BaSr2Sn3O9 [P4/mmm] by optB88-vdW => calculated minimum direct band gap 1.816 eV
Ag2PdBr4 [#123] by PBE => calculated minimum direct band gap 0.760 eV
Cs3P [#225], P = 2 GPa by r²SCAN+SOC => calculated minimum direct band gap 1.516 eV
low quartz (SiO2) by r²SCANh => calculated minimum direct band gap 7.709 eV [observed: SiO2 (P42/mnm): optical gap = 8.75 eV (single crystal, 290 K, optical absorption threshold)]
LiAgCSe3 [#9], P = 6 GPa by HSE06 => calculated minimum direct band gap 1.990 eV
NaLiNb2O6 [R3], at 3 GPa by PBEsol => calculated minimum direct band gap 3.198 eV
AsTaO4 [Cmcm] by PBE => calculated minimum direct band gap 1.811 eV
InGaO3 [#140], P = 6 GPa by PBE0@PBE (remark: doubtful: the pseudopotential, basis or grid may have caused an error) => calculated minimum direct band gap 2.455 eV [observed: InGaO3 (β-Ga2O3 type, C2/m) at ambient pressure: band gap = 3.3 eV (approximate)]
ZnSe, +2.4% strain applied along the [110] axis by GLLB-SC => calculated minimum direct band gap 2.227 eV [observed: ZnSe (F-43m): band gap = 2.7 eV (p-type)]
Al2CS [#160] by HSE06@PBE => calculated minimum direct band gap 2.782 eV
InGa2N3 [#44] by LAK => calculated minimum direct band gap 1.263 eV
Tl3Ga3Se4Te2, free-standing 2D crystal by HSE06@PBE => calculated minimum direct band gap 1.339 eV
moissanite-6H (SiC), +1.5% equibiaxial strain in (0001) by HSE06@PBE => calculated minimum direct band gap 4.175 eV [observed: unstrained SiC (cubic, F-43m): smallest direct gap = 6.0 eV (300 K)]
GaB4N5 [#160], under biaxial strain of +2% in the (10-10) plane, other dimensions fixed by PBEsol => calculated minimum direct band gap 2.451 eV
PbCdSeTe [#160], +0.8% strain applied along the [0001] axis by AM05 (remark: doubtful: the gap is so narrow that the bands may be crossed or inverted) => calculated minimum direct band gap 0.823 eV
BaSrHf2O6 [#123], -3% equibiaxial strain in (001) by HSE06@PBE => calculated minimum direct band gap 5.610 eV